Computed values

Compound; Symmetry; Case; Method; Remark; Result; measured
ZnAlSbTe; #160; -; evGW0@r²SCAN; -; calculated bandgap 2.35 eV; -
Ga₃Al₂N₅; #160; -; DD-r²SCANH; -; calculated lowest direct band-gap energy E_dir 4.422 eV; Al0.4Ga0.6N (alloy, wurtzite, P63mc): band gap = 4.22 eV (film, 295 K, optical transmission)
LaRhTe; #216; -; LDA; -; calculated bandgap 0.76 eV; -
C15b MgCu₄Sn; -; +1% equibiaxial strain in (001); PET-OMAD-S (machine-learned potential); without LO-TO splitting; highest phonon wavenumber at q = 0 (without LO–TO splitting) 301 cm⁻¹; -
YScIn₂N₄; #99; -; AM05; without LO-TO splitting; highest phonon wavenumber at q = 0 (without LO–TO splitting) 604 cm⁻¹; -
SrCuPtSn₂; #119; same cell size and shape as SrCuPtGe₂; optB88-vdW; -; average DOS within approximately ±0.2 eV of the Fermi level 0.440 states/eV per atom; -
La₂NiAg; #123; -; AM05; doubtful: it includes the strain energy of another functional's geometry; ΔH_f -0.18 eV per atom; -
SrOs₂O₆; #162; (0001)-plane biaxial strain: +1.5%, cell clamped out of plane; r²SCAN; -; lowest zone-centre optic mode frequency (negative when imaginary) 102.8 cm⁻¹; -
Tl2MnSnTe4; I-42m; -; CAM-B3LYP; -; highest spin moment of any atom 4.636 μ_B; -
inverse Heusler Mn₂RuSn; #216; -1.5% equibiaxial strain in (111); SevenNet-l3i5 (machine-learned potential); without LO-TO splitting; highest phonon wavenumber at q = 0 (without LO–TO splitting) 218 cm⁻¹; -
WReS3Te; P3m1; -; LDA; -; average DOS within approximately ±0.2 eV of the Fermi level 0.385 states/eV per atom; -
ScZnPO; #166; -; PBEsol; doubtful; static dielectric constant 24.8; -